DFT results

Ti8Fe7Al15 (Imm2) / PBE / magnetization M 0.03 μB/atom
hexagonal CsMgCl3 (P6_3/mmc), -0.75% uniaxial strain along [0001] / LDA / harmonic average of the effective mass of holes over crystal directions 1.500 m0 / strain energy 0.288 meV per atom / σ_uniaxial (tensile > 0) -0.468 GPa
Ag (C2/m), +1.2% biaxial strain in the (001) plane / EAM (force field) / V/N 17.2 Å³ per atom [expt.: unstrained Ag (Fm-3m): volume 17.05 Å³/atom (293 K, diffraction)]
InGaAl2N4 (P-4m2) / PW91 / harmonic average of the effective mass of holes over crystal directions 0.464 m0
InGaAl4N6 (P3m1), +1.6% biaxial strain in the (11-20) plane / PBEsol / V/N 11.7 Å³ per atom
α-GeTe, +2% biaxial strain in the (0001) plane / PBE / lowest optical phonon frequency at Γ (imaginary shown as negative) 72.29 cm-1
Na2PO8I (P3) / PBEsol / density 1.601 g/cm3 / a 6.114 Å
InGaSe2, sheet, +1.6% uniaxial strain in its plane, at right angles to a shortest lattice vector / PBE (remark: without LO-TO splitting) / maximum zone-center phonon frequency (no LO-TO splitting) 258 cm-1
Pb3GeSn2 (P3m1), at 2 GPa / WC / D(E) averaged from about 0.2 eV below to about 0.2 eV above E_F 0.175 states/eV per atom
K2CuBiCl6 (Fm-3m) / r2SCAN+D3(BJ) / theoretical min. direct gap 1.942 eV
V3Pb2O9 (Cc) / PBE+U / E_form -2.20 eV atom⁻¹
SnPb5Si2 (Cm) / PBE / density 6.972 g/cm3 / mean nearest-neighbour distance 2.644 Å / a 9.086 Å / unit-cell parameter b 9.401 Å / unit-cell parameter c 8.110 Å / conventional unit cell angle β 123.6 degrees
Zn4S3O (P3m1) / PBEsol / theoretical band gap 0.74 eV
ScZnInO4 (R3m), +2.25% biaxial strain in the (11-20) plane, other dimensions held / mBJ / theoretical min. direct gap 3.167 eV
β-Bi2Pd / PBE+D3(BJ) / E_form -0.24 eV atom⁻¹
CoZn3Fe8O16 (P-4m2) / PBE+U / a 6.035 Å / unit-cell parameter c 8.538 Å